Calculated properties

ilmenite (ferrous titanate) / PBE+U / spin moment of Fe 3.38 μB; vs experiment: ordered moment = 4 μB (ilmenite, for Fe)
hedenbergite (CaFeSi₂O₆) / r2SCAN+U / spin moment of Fe 3.48 μB
Fe2GeO4 (space group Fd-3m) / PBE+D3 (remark: D3 may have made this false) / spin moment of Fe 3.37 μB; vs experiment: ordered moment = 3 μB (for Fe, give or take 0.1, in a non-coplanar order with six propagation vectors, by neutron diffraction, on a single crystal)
spinel FeV₂O₄ / HSEsol / spin moment of Fe 3.35 μB / spin moment of V 1.55 μB; vs experiment: ordered moment = 0.85 μB (spinel, for V)
magnetite (Fe3O4) (space group Fd-3m) / AM05 / spin moment of Fe 3.31 μB; vs experiment: ordered moment = 3.82 μB (for Fe, A site, polarized neutron diffraction)
ferberite (iron(II) tungstate) / LAK / spin moment of Fe 3.42 μB; vs experiment: ordered moment = 4.75 μB (for Fe, 30 K, neutron powder diffraction)
almandine garnet Fe₃Al₂Si₃O₁₂ / r2SCAN / spin moment of Fe 3.53 μB
PbFeO(BO₃) (space group Pnma, no. 62) / AM05 / spin moment of Fe 3.40 μB
chalcopyrite AgFeSe₂ / RPBE / spin moment of Fe 3.22 μB
LiFePO₄ (LFP) (space group Pnma, no. 62) / r2SCAN0 / spin moment of Fe 3.49 μB; vs experiment: ordered moment = 3.8 μB (olivine, for Fe, neutron diffraction)
perovskite dysprosium orthoferrite / r2SCAN+D4 (remark: 4f moments left out) / spin moment of Fe 3.79 μB
kagome Fe₃Sn₂ / vdW-DF3-opt2 / spin moment of Fe 2.11 μB; vs experiment: ordered moment = 2.1 μB (single crystal, for Fe, 5 K, saturation magnetization per Fe)
LuFe2O4 (space group R-3m) / r2SCANh / spin moment of Fe 3.65 μB
La₄FeSb₂Se₁₀ (space group Pbcm, no. 57) / PBEsol / spin moment of Fe 2.94 μB
1T-ferrous iodide / optB88-vdW / spin moment of Fe 3.41 μB; vs experiment: ordered moment = 3.7 μB (CdI2 type, for Fe)
bcc Fe (space group Im-3m) / rVV10 / spin moment of Fe 2.18 μB; vs experiment: ordered moment = 2.175 μB (α, for Fe, 300 K, spin moment)